Computed values

Within PBEsol, rhombohedral NiPt (R-3m, rhombohedral) is found to have a magnetic moment of 0.50 μB per atom. Experimentally, NiPt (disordered, Fm-3m) has a saturation moment per atom of 0.25 μB (disordered, vibrating sample magnetometer). hexagonal Pd6GeSi2 (P-6, hexagonal) (+1.5% biaxial strain in the (0001) plane) was studied in PBE (remark: doubtful: the k-mesh, or the interpolation on it, may be too coarse), where its density of states within about 0.2 eV of the Fermi level equals 0.225 states/eV per atom. ZnCu3O4 (P4mm) was studied in PBE+D3(BJ), where its density equals 5.653 g/cm³, its mean distance to the nearest neighbour equals 1.957 Å, its lattice constant a equals 3.857 Å, its lattice constant c equals 6.319 Å and its mean distance from the Cu site to its 4 nearest neighbours equals 1.950 Å. trigonal Cu2CdSnO4 (P-3m1, trigonal) was studied in PBEsol, where its volume equals 14.4 Å³ per atom. orthorhombic ordered Ge0.5Sn0.5O2 (Cmmm, orthorhombic) (+3% uniaxial strain along [010]) was studied in LDA (remark: doubtful: the pseudopotential, basis or grid may have caused an error), where its lowest optical phonon at the zone centre (negative if imaginary) equals 110.9 cm⁻¹. Within PBE+D3(BJ), Te-I (-4.5% uniaxial strain along [1-100]) is found to have a lowest optical phonon at the zone centre (negative if imaginary) of 74.50 cm⁻¹. GaN was studied in HSE06+D3(BJ), where its calculated band gap equals 2.97 eV. Measurements on it find a band gap of 3.4 eV (bulk). Within PBE+D3, monoclinic B2NP (Cm, monoclinic) (+2.4% uniaxial strain along [001], other dimensions held) is found to have an energy relative to the unstrained cell of 9.498 meV/atom and a uniaxial stress, positive in tension of 12.66 GPa. Within r2SCAN, Ga (Cmce) (+2% uniaxial strain along [010]) is found to have a density of states within about 0.2 eV of the Fermi level of 0.149 states/eV per atom, an energy relative to the unstrained cell of 3.012 meV/atom and a uniaxial stress, positive in tension of 2.663 GPa. gamma-TiAl (at 9 GPa) was studied in PBE, where its density of states within about 0.2 eV of the Fermi level equals 0.864 states/eV per atom and its mean Fermi velocity equals 3.798 10⁵ m/s. AgCuPdAl (F-43m) was studied in LDA (remark: doubtful: it includes the strain energy of another functional's geometry), where its formation energy equals -0.35 eV per atom. Within PBE, trigonal MoMnP2 (P-3m1, trigonal) (on the lattice of CrMnP2) is found to have a density of states within about 0.2 eV of the Fermi level of 0.436 states/eV per atom, a mean Fermi velocity of 4.056 10⁵ m/s, a spin polarisation near the Fermi level of -7.06 % and a largest spin moment on one atom of 1.379 μB. Within PBE+D3, orthorhombic Ca2OF2 (Cmmm, orthorhombic) (at 3 GPa) is found to have an electron effective mass of 0.63 electron masses. Within r2SCAN, tetragonal LaCuOTe (P4/nmm, tetragonal) is found to have a lattice constant a of 4.176 Å, a lattice constant c of 9.377 Å, a density of 7.029 g/cm³ and a mean distance to the nearest neighbour of 2.524 Å. Measurements on it find a = 4.178 Å (single crystal, 153 K, single-crystal X-ray diffraction). Within MACE-MPA-0 (machine-learned potential), orthorhombic TiVO4 (Pmn2_1, orthorhombic) is found to have a volume of 10.6 Å³ per atom. Within LDA, tetragonal Fe2Co2N (P4/mmm, tetragonal) (+1.6% biaxial strain in the (001) plane, other dimensions held) is found to have a density of states within about 0.2 eV of the Fermi level of 1.050 states/eV per atom, a spin polarisation near the Fermi level of -30.60 % and a largest spin moment on one atom of 2.281 μB. Within GFN1-xTB (tight binding), Ge2Si (I-4m2) (+2% biaxial strain in the (001) plane) is found to have an energy relative to the unstrained cell of 6.259 meV/atom and a mean in-plane stress, positive in tension of 2.071 GPa. monoclinic PtNi2 (P2_1/m, monoclinic) (spins ferromagnetic) was studied in WC (remark: doubtful: it includes the strain energy of another functional's geometry), where its formation energy equals -0.02 eV per atom. Within r2SCAN, rhombohedral ZnLa2TiO6 (R-3, rhombohedral) is found to have a lattice constant a of 5.629 Å, a lattice constant c of 13.46 Å, a density of 6.570 g/cm³ and a mean distance to the nearest neighbour of 2.056 Å. rhombohedral ordered Nb0.5Ta0.5Al5 (R-3, rhombohedral) was studied in PET-OMAD-S (machine-learned potential), where its lowest optical phonon at the zone centre (negative if imaginary) equals 135.1 cm⁻¹. orthorhombic Zn3SSe2 (Cmcm, orthorhombic) was studied in PBE, where its formation energy equals -0.53 eV per atom. Within HSE06@PBE, monoclinic CaGa4O7 (C2/c, monoclinic) is found to have a calculated band gap of 4.16 eV. Within HSE06, monoclinic YSc4InN6 (Cm, monoclinic) (+2.4% shear strain between [010] and [001]) is found to have a calculated smallest direct gap of 1.919 eV. rhombohedral ordered Sn0.3Ge0.6Si0.1 (R3m, rhombohedral) (-1% biaxial strain in the (0001) plane) was studied in GFN1-xTB (tight binding), where its volume equals 26.1 Å³ per atom.